Simulation summary

Formula; Space group; System; Functional; Remark; Calculated E_g [eV]; expt.
c-BAs; -; +3.38% [110]/[001] shear strain; r2SCAN0; -; 2.45; unstrained BAs (zincblende, F-43m): band gap = 1.82 eV
intermetallic Mg6TiNb2Pb3; C2/m, no. 12; -; hybrid DFT (HSE06); -; 0.00; -
Mg2As2O7; C2/m, no. 12; at 15 GPa; LDA+U; -; 3.93; -
SrCa2SiCl2; Immm, no. 71; -; rVV10; -; 0.00; -
V3Ni; Pm-3n; -; hybrid DFT (HSE06); -; 0.00; band gap = 0 eV (A15, a metal, no gap)
Zr4CN; I-4m2, no. 119; cell parameters taken from Ti4CN; DFT (PBEsol); -; 0.00; -
intermetallic LaZrCo2Pb2; P-3m1, no. 164; -; hybrid DFT (HSE06); -; 0.00; -
Hf2Zr2TiCrN6; C2, no. 5; -; hybrid DFT (HSE06); not the ground state; 0.00; -
lutetium zirconium nitride (Lu3Zr2N4); P-3m1, no. 164; cell parameters taken from Y3Zr2N4; OFR2; -; 0.00; -
TiMo3Si2C6; P3m1, no. 156; +1.5% [0001] uniaxial strain, lateral dimensions fixed; HISS+SOC; -; 0.00; -
rubidium gallium fluoride (RbGaF4); P4/mmm, no. 123; -; DFT (r2SCAN); -; 6.34; -
In3GaSe3S; R3m, no. 160; at 1 GPa; DFT-LDA; -; 0.23; -
Ti2PtAuIn2; P-6m2; -; DFT (PBEsol); -; 0.00; -
GaAsO4; C222_1, no. 20; -; DFT (r2SCAN); -; 4.16; -
Sb2S2Se; R-3m, no. 166; -; HSE06+D3; -; 0.99; Sb2S2Se (alloy, Pnma): band gap = 1.42 eV (film, optical transmission)
intermetallic WNi4; I4/m, no. 87; +2% uniaxial deformation along [100]; BLYP; -; 0.00; -